DFT results

HSE06 gives CaNb2O6 (space group P-3) a volume per atom of 13.3 Å³ per atom. When CaNb2O6 (Pbcn) is measured, the volume is 12.41 Å³/atom (diffraction).
r2SCAN gives KCo2P2 (space group I4/mmm) a magnetic moment of 0.00 μ_B/atom.
r2SCAN predicts that C15b PrMgNi4 (remark: 4f moments left out) has a highest magnetic moment on any atom of 0.23 Bohr magnetons, a net magnetization of 0.09 T, an absolute DOS spin polarization at EF of 51 % and an energetic preference for ferromagnetism over the lowest-lying alternative ordering of 6 meV per magnetic atom.
r2SCAN predicts that NaLuF4 (space group P21/c) (remark: without LO-TO splitting) has a highest phonon wavenumber at q = 0 (without LO–TO splitting) of 540 1/cm.
r2SCAN+rVV10 predicts that KNaSe2S (space group P21) has a lowest zone-centre optical mode frequency of 45 1/cm and a maximum zone-center phonon frequency with LO-TO splitting of 373 1/cm.
self-consistent phonons (a learned potential corrected by r2SCAN+rVV10, on DFT's structure as the potential relaxed it when warm) gives KIrTe2 (space group R-3m) (temperature: 300) a minimum static SCPH frequency in the supercell at 300 K with a machine-learned potential corrected to r2SCAN of 26 1/cm, a SCPH static frequency of the lowest cell-doubling phonon at 300 K with an r2SCAN-corrected MLIP of 26 1/cm, a static frequency of the lowest Γ-point optical phonon at 300 K from SCPH with an r2SCAN-corrected potential of 90 1/cm, a static frequency of the lowest zone-center optical phonon, if polar, at 300 K (SCPH, r2SCAN-corrected potential) of 90 1/cm, a σ^A (300 K, SCPH, r²SCAN+rVV10-corrected ML potential) of 0.18 and a V(300 K) from SCPH with an ML potential corrected to r²SCAN of 27.95 Å³ per atom.
phonons alone in PBEsol, at 300 K predicts that Ir2ZnGa (space group Fm-3m) has an electron mean free path at 300 K of 37.3 nm.
r2SCAN gives CsAlSbBr7 (space group Cm) a theoretical VBM–CBM gap of 3.39 eV.
r2SCAN predicts that SnCN2 (space group Pna21) has a density ρ of 3.84 g cm⁻³ and an atomization energy per atom of 4.99 eV atom⁻¹.
r2SCAN+rVV10 gives LuRuC (space group P42/mmc) (remark: the magnetic order is undecided) a magnetic moment of 0.05 μ_B/atom.
r2SCAN gives YMo2Al4 (space group I4/mmm) a ΔHf of -0.42 eV atom⁻¹.
HSE06 predicts that CsAu (space group Pnma) has a theoretical lowest direct bandgap of 0.85 eV.
r2SCAN, at 300 K with vibrations gives Th2Ir3Al9 (space group Cmcm) a phonon-corrected volume V at 300 K from the r2SCAN meta-GGA of 17.31 Å³ per atom.
r2SCAN+rVV10 predicts that AlTeBr (space group P63mc) has a magnetic moment of 0.00 μ_B/atom.
phonons alone in PBEsol, at 300 K predicts that YMgHg2 (space group Fm-3m) has an electron mean free path at 300 K of 13.6 nm.
HSE06 gives NaBeF3 (space group P21) a theoretical lowest direct bandgap of 9.65 eV.